| Compound | Symmetry | Case | Functional | Volume per atom [Å³ per atom] | measured |
|---|---|---|---|---|---|
| Na3Hg2In3Te8 | P-4 | - | MACE-MPA-0 (machine-learned potential) | 38.4 | - |
| MnFe | Pmmn, #59 | - | GGA-PBEsol | 10.0 | - |
| Nb2TaMo | Cmm2, #35 | - | rev-vdW-DF2 | 17.3 | - |
| Fe2Ni3Ag | P4/mmm, #123 | - | GGA-PBEsol | 11.7 | - |
| zinc-blende BeTe | - | - | r²SCAN+D3(BJ) | 22.2 | - |
| ScAg2Zn | Fm-3m, #225 | - | r²SCAN+D3(BJ)-ATM+SOC | 17.2 | - |
| SrMn2P2 | P-3m1, #164 | - | GGA-PBEsol | 17.3 | - |
| ordered In0.75Ga0.25P0.5Sb0.5 | C2, #5 | (100) plane strained biaxially by +2% | MACE-MPA-0 (machine-learned potential) | 29.6 | - |
| ordered ZnSn0.5Si0.5Sb2 | I-4, #82 | - | r²SCAN | 29.5 | - |
| ordered SnSSe0.5Te0.5 | P3m1, #156 | uniaxial strain ∥ [1-100]: +0.5% | HSE06+D3(BJ) | 24.3 | - |
| V5Ge | Cmmm, #65 | - | HSE | 13.1 | - |
| PtFe2Ni | R-3m, #166 | - | GGA-PBEsol | 12.3 | - |
| NOClF4 | I4cm | at 1.5 GPa | rVV10 | 13.5 | - |
| BaMgPtGe2 | I-4m2, #119 | - | optB88-vdW | 22.7 | - |
| ordered In0.25Ga0.25Al0.5N | R3m, #160 | - | PET-MAD-S 1.6 (machine-learned potential) | 11.9 | - |
| Ta5Cr | P4/mmm, #123 | - | r²SCAN | 16.9 | - |
| ordered CaHf0.5Zr0.5Sb0.5P1.5 | Pm, #6 | under 2 GPa pressure | SCAN+rVV10 | 21.9 | - |
| A15 V3Sb | Pm-3n, #223 | - | HSE | 14.5 | volume = 15.07 Å³/atom (diffraction) |
| Al6As5Sb | C222, #21 | under 3 GPa pressure | r²SCAN | 23.0 | - |
| YHfAg | P21/m, #11 | - | PET-MAD-S 1.6 (machine-learned potential) | 23.3 | - |
| ordered Mg0.4Zn0.6O | I-4m2, #119 | under 3 GPa pressure | LDA | 11.3 | - |
| Mg2LaHgP3 | P63/mmc, #194 | - | r²SCAN | 24.1 | - |
| NaZnAs | P63/mmc, #194 | - | mBEEF | 21.8 | - |
| RbAuSeS2 | C2/c, #15 | - | LDA | 24.9 | - |